formula & symmetry & case & theory & calculated band gap [eV] & experiment \\
\hline
NaScZn4N4 & P2/m & (100)-oriented surface, 17.3 Å thick & DFT-PBEsol & 0.86 & - \\
CoZnOS & P3m1 & (11-20)-oriented surface, 5.2 Å thick & DFT (LDA) & 0.00 & - \\
CdO & - & (10-10)-oriented slab, ~12 Å thick & HSE06@PBE & 1.05 & - \\
rhombohedral BN & - & ultrathin sheet, 1 monolayer & HSE06@PBE & 5.66 & BN (R3m): optical gap = 6.15 eV (film, 1 layer, 4 K, deep-UV reflectance contrast) \\
Ga5P4As & Cm & - & HSE06@PBE & 2.15 & GaP0.8As0.2 (alloy, F-43m): band gap = 2.06 eV (polycrystal, indirect, photovoltaic and luminescence) \\
Lu4IrCuZn2 & R-3m & (10-10) surface, 5.5 Å film & DFT (r2SCAN) & 0.00 & - \\
AuPdSn2 & P-3m1 & (11-20)-oriented surface, 6.3 Å thick & DFT-PBE & 0.00 & - \\
HfZrO4 & Pmmn & (010) surface, 7.1 Å film & DFT-PBE & 3.58 & - \\